Calculated properties

formula	space group	system	method	remark	result	experiment
Hg4ZnSe2Te3	R3m	-	Stillinger-Weber (force field)	-	B0 48 GPa	-
TiAu₂Ga	P4/mmm	neutral Ga vacancy, pure-element reservoirs, 32-atom supercell	DFT (r2SCAN)	doubtful: it includes the strain energy of another functional's geometry	defect formation enthalpy ΔHf -0.34 eV	-
BiNbO4	Cmc21	-	sX-LDA	-	calculated Eg 3.46 eV	BiNbO4 (phase not stated): band gap 2.6 eV
SnSi4Ge4C	Cm	-	MACE-MPA-0 (machine-learned potential)	-	B0 69 GPa	-
MgY₂S₃	P3̄m1	-	DFT (r2SCAN)	-	unit-cell parameter a 3.824 Å; unit-cell parameter c 9.538 Å	-
zinc aluminate	Cmcm	-	DFT (r2SCAN)	-	volume per atom 8.6 Å³/atom	ZnAl2O4 (Fd-3m): volume 9.44 Å³/atom (diffraction)
IrCo₄Al₅(010) slab	Cmmm	t_film = 10.1 Å	hybrid DFT (HSE06)	-	calculated Eg 0.00 eV	-
SrCo₂N₂	I4/mcm	neutral B at an interstitial site, 30-atom simulation cell	hybrid DFT (HSE06)	-	calculated energy separation between the highest filled and lowest empty states 0.000 eV	-
NbRu2Al	Fm-3m	Ca substituting for Nb, 1 in 8	PET-OMAD-S (machine-learned potential)	-	ΔE_sub 2.07 eV	-
W3MoCrN5	P3m1	Ta substituting for W (site 2 of 3), 1 in 12	MS-PBEl	-	N(E) within ~0.4 eV of EF 0.637 states/eV per atom	-
chalcopyrite cadmium germanium diarsenide	-	Si atom occupying a Ge lattice site, site fraction 1/8	MACE-MPA-0+D3(BJ) (machine-learned potential)	-	ΔE_sub -0.15 eV	-
Y₂PtSi₃	P6/mmm	Sb atom occupying a Si lattice site, site fraction 1/12	DFT (PBEsol)	-	N(E) within ~0.4 eV of EF 0.335 states/eV per atom	-